Calculated properties

InGaAlAs₃ (space group Imm2, No. 44) by DFT (PBE) → computed band gap 0.49 eV
Li2CoFeF7 (space group Imma) by DFT (r2SCAN) → maximum atom-resolved spin moment 4.270 Bohr magnetons
hexagonal close-packed Al by PET-OMat-S (machine-learned potential) → VRH shear modulus G 13.66 GPa, VRH-averaged elastic modulus E 38.67 GPa, C11 121.7 GPa, C12 69.33 GPa, C13 53.03 GPa, C33 97.93 GPa [experiment: Al (Fm-3m): Young's modulus = 71 GPa (in tension); Al (fcc, Fm-3m): shear modulus = 26 GPa]
GeP, sheet by DFT (PBEsol) → electron affinity χ 4.04 eV
2H-SiC, +1.5% biaxial strain in (101̄0), no Poisson relaxation by PBEsol+D3(BJ) → strain energy 7.539 meV per atom, mean in-plane normal stress in the tension-positive convention 8.460 GPa
Ta₄MoC₅ (space group C2/m, No. 12) by DFT (PBEsol) → volume 10.8 Å³ per atom
Al₄P₃Sb (space group R3m, No. 160), uniaxially strained by +2% along [0001] by DFT (PBE) → average lateral strain -0.392 %
cubic perovskite CsSnF₃ by PET-OMat-S+D3(BJ) (machine-learned potential) → volume 21.7 Å³ per atom [experiment: CsSnF3 (P21/c): volume = 22.72 Å³/atom (296 K, diffraction)]